{"formula": "Si2Ge3C", "sg": "Imm2", "case": "+1.5% shear strain between [010] and [100]", "xc": "PBEsol", "density of states within about 0.2 eV of the Fermi level [states/eV per atom]": 0.050, "energy relative to the unstrained cell [meV/atom]": 0.615, "shear stress [GPa]": 0.740}
{"formula": "Au2AgSn", "sg": "I-4m2, no. 119", "xc": "LDA", "density of states within about 0.2 eV of the Fermi level [states/eV per atom]": 0.263, "mean Fermi velocity [10⁵ m/s]": 9.533}
{"formula": "TiVW2N2", "sg": "Imm2, no. 44", "xc": "r²SCAN", "density of states within about 0.2 eV of the Fermi level [states/eV per atom]": 0.451, "Drude plasma energy (mean over directions) [eV]": 4.428, "resistivity times mean free path, ρλ (mean over directions) [10⁻¹⁶ Ω m²]": 11.40}
{"formula": "Rh5Cu", "sg": "P4/mmm, no. 123", "xc": "r2SCAN+SOC", "density of states within about 0.2 eV of the Fermi level [states/eV per atom]": 1.300}
{"formula": "Ti4SiGe3", "sg": "Cm", "case": "on the lattice of Sn4SiGe3", "xc": "TASK", "density of states within about 0.2 eV of the Fermi level [states/eV per atom]": 0.559, "spin polarisation near the Fermi level [%]": 29.41, "largest spin moment on one atom [μB]": 1.163}
{"formula": "WVC2", "sg": "Pmm2, no. 25", "xc": "r²SCAN", "density of states within about 0.2 eV of the Fermi level [states/eV per atom]": 0.725, "mean Fermi velocity [10⁵ m/s]": 3.010}
{"formula": "MnAu2", "sg": "I4/mmm, no. 139", "observed": "ordered moment 3.6 μB (powder, for Mn, 0 K, neutron diffraction)", "xc": "LDA", "density of states within about 0.2 eV of the Fermi level [states/eV per atom]": 0.333, "mean Fermi velocity [10⁵ m/s]": 7.254, "spin polarisation near the Fermi level [%]": -6.91, "largest spin moment on one atom [μB]": 3.572}
{"formula": "cesium hexabromotungstate(V)", "sg": "R-3m, no. 166", "case": "(0001) biaxial strain, ε = +4.5%", "xc": "r²SCAN", "density of states within about 0.2 eV of the Fermi level [states/eV per atom]": 1.461, "energy relative to the unstrained cell [meV/atom]": 7.734, "mean in-plane stress, positive in tension [GPa]": 0.596}
{"formula": "Fe2Mn3Ni", "sg": "C2/m", "xc": "SOGGA11", "remark": "not the ground state; doubtful", "density of states within about 0.2 eV of the Fermi level [states/eV per atom]": 1.316, "spin polarisation near the Fermi level [%]": 20.16, "largest spin moment on one atom [μB]": 1.958}
{"formula": "MoVS3Te", "sg": "P3m1, no. 156", "xc": "rVV10", "density of states within about 0.2 eV of the Fermi level [states/eV per atom]": 0.266, "spin polarisation near the Fermi level [%]": -56.09, "shear modulus (Hill average) [GPa]": 26.08, "Young's modulus (Hill average) [GPa]": 66.62, "elastic constant C11 [GPa]": 156.2, "elastic constant C12 [GPa]": 49.47}
{"formula": "Ga2AlPSb2", "sg": "P3m1", "case": "-1.5% uniaxial strain along [1-100]", "xc": "r2SCAN-L", "density of states within about 0.2 eV of the Fermi level [states/eV per atom]": 0.032}
{"formula": "Zr2Mo3Ir", "sg": "R-3m, no. 166", "case": "applied [11-20]–[1-100] shear of +1.5%", "xc": "optB88-vdW", "density of states within about 0.2 eV of the Fermi level [states/eV per atom]": 0.800, "energy relative to the unstrained cell [meV/atom]": 0.774, "shear stress [GPa]": 0.896}